{"compound": "LaAu2Ge2", "space_group": "I4/mmm", "experimental value": "a = 4.422, c = 10.45 Å (ThCr2Si2-type tetragonal, 300 K, powder XRD)", "method": "HSE06+D3", "lattice parameter a [Å]": 4.380, "cell length c [Å]": 10.349}
{"compound": "disilver chromate", "space_group": "Pnma", "experimental value": "a = 10.065, b = 7.013, c = 5.538 Å (powder X-ray diffraction, on the paper's own axes)", "method": "BEEF-vdW", "lattice parameter a [Å]": 10.371, "unit-cell parameter b [Å]": 7.104, "cell length c [Å]": 5.771}
{"compound": "pyrite-type manganese diselenide", "space_group": "Pa-3", "experimental value": "a = 6.417 Å (pyrite)", "method": "HSEsol", "lattice parameter a [Å]": 6.367}
{"compound": "A15 Zr3Au", "space_group": "Pm-3n", "experimental value": "a = 5.482 Å (A15)", "method": "vdW-DF2", "lattice parameter a [Å]": 5.650}
{"compound": "rock-salt BaO", "space_group": "Fm-3m", "experimental value": "a = 5.52 Å (sodium chloride structure, 298 K)", "method": "RPBE", "lattice parameter a [Å]": 5.641}
{"compound": "RhGa3", "space_group": "P42/mnm", "experimental value": "a = 6.481, c = 6.527 Å (powder XRD)", "method": "r2SCAN+D3", "lattice parameter a [Å]": 6.463, "cell length c [Å]": 6.513}
{"compound": "half-Heusler TiPtSn", "experimental value": "a = 6.16 Å (diffraction)", "method": "vdW-DF2", "lattice parameter a [Å]": 6.389}
{"compound": "tolbachite (copper dichloride)", "space_group": "C2/m", "experimental value": "a = 6.799, b = 3.294, c = 6.772 Å (monoclinic layered, 2.55 K, neutron powder diffraction, on the paper's own axes)", "method": "revPBE", "lattice parameter a [Å]": 12.785, "unit-cell parameter b [Å]": 3.329, "cell length c [Å]": 9.965, "unit cell parameter beta [degrees]": 140.46}
{"compound": "Cs2AgSbCl6 double perovskite", "space_group": "Fm-3m", "experimental value": "a = 10.713 Å (powder X-ray diffraction)", "method": "DFT (PBEsol)", "lattice parameter a [Å]": 10.567}
{"compound": "Bi12TiO20", "space_group": "I23", "experimental value": "a = 10.176 Å (γ, bcc sillenite)", "method": "revPBE+D3", "lattice parameter a [Å]": 10.171}
{"compound": "Ru3Sn7", "space_group": "Im-3m", "experimental value": "a = 9.35 Å (D8f)", "method": "AM05", "lattice parameter a [Å]": 9.327}
{"compound": "Pb7O4(BO3)Br3", "space_group": "C2/c", "method": "rev-vdW-DF2", "lattice parameter a [Å]": 16.321, "unit-cell parameter b [Å]": 8.994, "cell length c [Å]": 21.430, "unit cell parameter beta [degrees]": 97.14}
{"compound": "yttrium hexaboride", "space_group": "Pm-3m", "experimental value": "a = 4.1 Å (cubic)", "method": "revPBE", "lattice parameter a [Å]": 4.119}
{"compound": "δ-TiH2", "space_group": "Fm-3m", "experimental value": "a = 4.44 Å (fcc)", "method": "r2SCAN meta-GGA", "lattice parameter a [Å]": 4.413}
{"compound": "B2 TiCo", "experimental value": "a = 2.992 Å (X-ray diffraction)", "method": "DFT (PBEsol)", "lattice parameter a [Å]": 2.940}
{"compound": "Ba2B10O17", "space_group": "P-1", "method": "vdW-DF2", "lattice parameter a [Å]": 6.831, "unit-cell parameter b [Å]": 10.105, "cell length c [Å]": 10.275, "angle between the b and c axes [degrees]": 76.18, "unit cell parameter beta [degrees]": 82.65, "unit-cell parameter γ [degrees]": 72.69}
{"compound": "CuAlTe2", "space_group": "I-42d", "experimental value": "a = 5.976, c = 11.8 Å (chalcopyrite, 298 K)", "method": "DFT (PBEsol)", "lattice parameter a [Å]": 6.008, "cell length c [Å]": 11.939}
{"compound": "fluorite CdF2", "space_group": "Fm-3m", "experimental value": "a = 5.388 Å (cubic)", "method": "r2SCAN+D3", "lattice parameter a [Å]": 5.373}
{"compound": "caesium tin iodide", "space_group": "Pnma", "experimental value": "a = 10.35, b = 4.763, c = 17.684 Å (300 K, diffraction, on the paper's own axes)", "method": "SCAN", "remark": "it relaxed far from the starting structure", "lattice parameter a [Å]": 8.854, "unit-cell parameter b [Å]": 12.401, "cell length c [Å]": 8.525}
{"compound": "pyrite-type RhSe2", "space_group": "Pa-3", "experimental value": "a = 5.964 Å (C2)", "method": "HSE06+D3", "lattice parameter a [Å]": 5.935}
{"compound": "NaCl-type stannous telluride", "experimental value": "a = 6.298 Å (cubic)", "method": "r2SCANh", "lattice parameter a [Å]": 6.370}
{"compound": "KEuPSe4", "space_group": "P21/m", "experimental value": "a = 6.847, b = 6.952, c = 9.044 Å (crystal structure refinement, on the paper's own axes)", "method": "PBE0", "lattice parameter a [Å]": 6.966, "unit-cell parameter b [Å]": 7.069, "cell length c [Å]": 9.215, "unit cell parameter beta [degrees]": 107.13}
{"compound": "YNiSb", "space_group": "F-43m", "experimental value": "a = 6.312 Å (diffraction)", "method": "r2SCAN+D3", "lattice parameter a [Å]": 6.295}
{"compound": "CsInCl3", "space_group": "I4/m", "method": "RPBE", "lattice parameter a [Å]": 8.100, "cell length c [Å]": 11.585}